Computed values

At the r2SCANh level, Zn₂Ag₂TeO₆ in C2/m, monoclinic shows an atomic volume of 14 Å³/atom.
According to r2SCAN+rVV10, tin selenide (SnSe) in Cmc2₁, orthorhombic has an atomic volume of 27 Å³/atom. Experimentally, SnSe (Fm-3m) has a volume of 27.27 Å³/atom (diffraction).
At the r2SCAN+U level, uranium dioxide (UO₂) in Cmce, orthorhombic shows an atomic volume of 14 Å³/atom. Experiment gives UO2 (Fm-3m) a volume of 13.63 Å³/atom (diffraction).
At the r2SCAN+D3 level, S3O4Cl4 in P1 shows an atomic volume of 24 Å³/atom.
According to r2SCAN+rVV10, AgAuS (silver gold sulfide) in Cc, monoclinic has an atomic volume of 20 Å³/atom.
According to r2SCAN meta-GGA, La₃Re₂N₇ (lanthanum rhenium nitride) in Cmmm, orthorhombic has an atomic volume of 14 Å³/atom.
According to r2SCAN+rVV10, CuAc₂O₄ (copper actinium oxide) in I4/mmm, tetragonal has an atomic volume of 14 Å³/atom.
According to r2SCAN+D3, Gd₃LaO₄Br₄ in Amm2, orthorhombic has an atomic volume of 21 Å³/atom.